crystal & symmetry & system & method & remark & result & measured \\
\hline
beta-PbLi & - & - & revPBE+D3(BJ) & - & C44 18.65 GPa; Poisson's ratio ν_H in the Hill approximation 0.326; speed of sound (longitudinal, polycrystalline) 2.666 km/s; isotropic aggregate V_S 1.356 km/s; Debye temperature from elastic constants 163.9 K & - \\
Zn4SSe2Te & Pm & - & Stillinger-Weber (force field) & - & volume per atom 23.6 Å^3/atom & - \\
AlAsO4 & I-4 & - & GGA-PBE & without LO-TO splitting & highest phonon wavenumber at q = 0 (without LO–TO splitting) 933 1/cm & - \\
BaSnTi2O6 & P4/mmm & - & GGA-PBEsol & - & a-axis length 3.943 Å; cell parameter along the c axis 7.867 Å; crystallographic density D_x 6.079 g/cc; avg. NN distance r_NN 2.122 Å & - \\
cubic perovskite YAlO3 & Pm-3m & - & r²SCAN & - & volume per atom 10.0 Å^3/atom & YAlO3 (P63/mmc): volume = 12.34 Å³/atom (diffraction) \\
VGaO4 & Pmc2_1 & - & GGA-PBE & - & d_max from O to its first coordination shell 1.994 Å & - \\
ScGeSbTe4 & Cmme & +0.8% biaxial strain in the (001) plane & GGA-PBE & - & volume per atom 31.0 Å^3/atom & - \\
Ti2TaBa3O9 & Cmmm & +1% uniaxial strain along [001] & SevenNet-l3i5 (machine-learned potential) & - & volume per atom 13.6 Å^3/atom & - \\
MoWS2Se2 & P3m1 & - & optB88-vdW & - & orientationally averaged effective hole mass (harmonic average) 0.764 mₑ & - \\
LiSbO2 & P3m1 & at 4 GPa & r2SCAN+rVV10 & - & electron effective mass m* 0.95 mₑ & - \\
Nb2CGa MAX phase & P6_3/mmc & - & r²SCAN & without LO-TO splitting & highest phonon wavenumber at q = 0 (without LO–TO splitting) 632 1/cm & - \\
CdSSe4 & Pmn2_1 & - & PBEsol+D3 & - & electron effective mass m* 0.52 mₑ & - \\
TaPb2ScO6 & Pmm2 & Pmm2 order with 67% unlike pairs & GGA-PBEsol & - & electron effective mass m* 0.32 mₑ & - \\
MoTa & Pm-3m & +1.5% biaxial strain in the (111) plane, other dimensions held & vdW-DF-cx & without LO-TO splitting & highest phonon wavenumber at q = 0 (without LO–TO splitting) 218 1/cm & - \\
VRbBr3 & P6_3/mmc & on the lattice of RbVCl3 & GGA-PBEsol & - & density of states within about 0.2 eV of the Fermi energy 0.114 states/eV per atom; degree of spin polarisation around E_F -0.25 % & - \\
CrNbMo2C2 & P3m1 & - & PET-OMat-S (machine-learned potential) & - & G_VRH 112.8 GPa; E_Hill 291.8 GPa; C11 423.1 GPa; C12 131.3 GPa; C13 152.3 GPa; C33 398.4 GPa & - \\